cubic titanium orthosilicate (F-43m, No. 216), +3% biaxial strain in the (001) plane | TASK | calculated lowest direct bandgap 4.946 eV
La2CuSi (Pmm2) | DFT-PBEsol | mean atomic volume 23 A^3/atom
tetragonal Na3Pd (I4/mmm, No. 139) | DFT-PBEsol | mean density of states in a window of roughly ±0.2 eV centred on EF 0.353 states/eV per atom | Fermi velocity averaged over the Fermi surface 6.585 10⁵ m/s
zinc-blende AlP (F-43m), +3.6% uniaxial strain along [111] | DFT (r2SCAN) | mean atomic volume 21 A^3/atom
Al2GeO5 (Cmcm) | DFT-PBEsol | harmonic mean of the directional hole effective masses 2.250 m₀ | Hill shear modulus 102.5 GPa | Hill-averaged Young's modulus 263.0 GPa | Voigt-Reuss-Hill Poisson ratio ν_VRH 0.284 | longitudinal acoustic velocity (polycrystalline average) 8.876 km s⁻¹
tetragonal SrAuZn2Sn (I4mm, No. 107) | SevenNet-l3i5 (machine-learned potential) | Hill shear modulus 6.47 GPa | Hill-averaged Young's modulus 18.66 GPa | elastic stiffness c11 67.28 GPa | elastic stiffness c12 37.26 GPa | elastic stiffness c13 51.51 GPa | elastic stiffness c33 70.47 GPa
tetragonal TiTa2Al2 (P4/mbm, No. 127) | hybrid DFT (HSE06) (remark: without LO-TO splitting) | ω_max(Γ) 482 cm^-1
rhombohedral MgHfN2 (R-3m, No. 166), -0.5% uniaxial strain along [0001] | PET-OMAD-S (machine-learned potential) | mean atomic volume 11 A^3/atom
monoclinic Y2InCu3O6 (C2/m, No. 12), at 8 GPa | DFT-PBEsol | mean atomic volume 14 A^3/atom
rhombohedral Bi2S2Se (R3m, No. 160) | rev-vdW-DF2 | mean atomic volume 27 A^3/atom
cubic ZnAu2Sn (Fm-3m, No. 225), on the lattice of MgAu2Sn | DFT (r2SCAN) | average nearest-neighbour interatomic distance 2.931 Å | average of the 8 shortest interatomic distances from the Zn site 2.931 Å
monoclinic Zn3Hg3Se2S4 (Cm, No. 8) | Stillinger-Weber (force field) | B0 73 GPa
monoclinic LiSbS (P21/m, No. 11) | MACE-MPA-0 (machine-learned potential) | mean atomic volume 25 A^3/atom
rhombohedral LuInSe2 (R3m, No. 160) | HISS | lowest optical phonon frequency at Γ (imaginary shown as negative) 38.13 cm^-1
hexagonal BaAu3B2 (P6/mmm, No. 191) | DFT (r2SCAN) | out-of-plane (c-axis) ρλ product 10.39 10⁻¹⁶ Ω m²
tetragonal BaAu3Si (I4mm, No. 107) | hybrid DFT (HSE06) | calculated E_gap 0.0 eV
MAX-phase V2CGa | hybrid DFT (HSE06) (remark: doubtful: it includes the strain energy of another functional's geometry) | formation enthalpy -0.6 eV atom⁻¹
monoclinic SrCaPbSnO6 (Pc, No. 7) | MACE-MPA-0 (machine-learned potential) | Hill shear modulus 61.14 GPa | Hill-averaged Young's modulus 157.9 GPa | ω_max(Γ) of the simulation cell 632.7 cm^-1 | E_mix (ref. Sr2PbSnO6 and Ca2PbSnO6, both P21/c) 6.589 meV atom⁻¹ | Voigt-Reuss-Hill Poisson ratio ν_VRH 0.292 | longitudinal acoustic velocity (polycrystalline average) 5.654 km s⁻¹
rhombohedral LuZn3InO6 (R3m, No. 160) | r2SCAN+D3(BJ)-ATM | harmonic mean of the directional hole effective masses 1.165 m₀
orthorhombic BeZn3S4 (Amm2, No. 38) | DFT-PBEsol | B0 82 GPa
tetragonal MgGa2SiP4 (I-42m, No. 121) | DFT-PBEsol | calculated lowest direct bandgap 1.406 eV
trigonal InAlPAs (P3m1, No. 156), at 1 GPa | DFT-PBEsol | mean atomic volume 24 A^3/atom
AlPtNiZn (I-4m2) | DFT (r2SCAN) | formation enthalpy -0.7 eV atom⁻¹
alpha-vanadium pentoxide, +1.5% biaxial strain in the (100) plane | DFT-PBEsol (remark: without LO-TO splitting) | ω_max(Γ) 1035 cm^-1 [measured: unstrained V2O5 (layered V2O5 (PDF 41-1426), Pmmn): highest zone-centre phonon 996 cm⁻¹ (powder, operando Raman spectroscopy)]